Calculated properties

HSE06@PBE gives a (0001) thin film of magnesium oxide (about 11 Å thick) an electron affinity of 1.98 eV.

PBE predicts that a substitutional Y impurity at the Hf site in C2HfNb (Pmmm) (under +0.8% of biaxial strain in the (100) plane ({110} on the underlying cubic axes), 1 in 8) has a substitution energy of 1.77 eV.

SevenNet-l3i5 (machine-learned potential) gives HfNTi (Cmmm) a volume of 14.0 Å³/atom.

r²SCAN+D3(BJ) gives BiSbSeTe2 (P2/m) (remark: without LO-TO splitting) a top optical phonon of 174 cm-1.

PBEsol predicts that the (0 0 1) face of galena (lead sulfide) (Fm-3m) (15.0 Å film) has a calculated smallest direct gap of 0.799 eV. Measurements on bulk PbS (rocksalt, Fm-3m) find a smallest direct gap of 0.41 eV (300 K, direct).

PBE predicts that ordered Hf0.5Ti0.5Si2 (P2/c) has a density of states within about 0.4 eV of the Fermi level of 0.334 states/eV per atom.

PW91 gives NaCl-type scandium phosphide a density of states within about 0.2 eV of the Fermi level of 0.127 states/eV per atom.

LDA gives cadmium chloride (R-3m) a volume of 23.4 Å³/atom. In experiments on it, the volume is 24.94 Å³/atom (diffraction).

PBE gives Zn substituting for Ga (site 2 of 4) in In3Ga4AlP8 (Pm) (1 in 8) a substitution energy of 0.92 eV.

HSE06 predicts that a substitutional Hg impurity at the Na site (site 2 of 2) in ordered NaTa0.5Nb0.5O3 (C2) (25% Hg) (remark: doubtful) has a calculated widest gap near the Fermi level of 1.871 eV.

PBEsol gives a (001) film of Ta3GeSi5 (about 13 Å thick ({0001} on the underlying hexagonal axes)) a density of states within about 0.2 eV of the Fermi level of 0.630 states/eV per atom.

PET-MAD-S 1.6 (machine-learned potential) gives a neutral S monovacancy (next to 2 Sn and 1 Ta) in S4SnTa (P2/m) (24-atom cell, from the pure elements) (remark: doubtful: it includes the strain energy of another functional's geometry) a defect formation energy of 1.31 eV.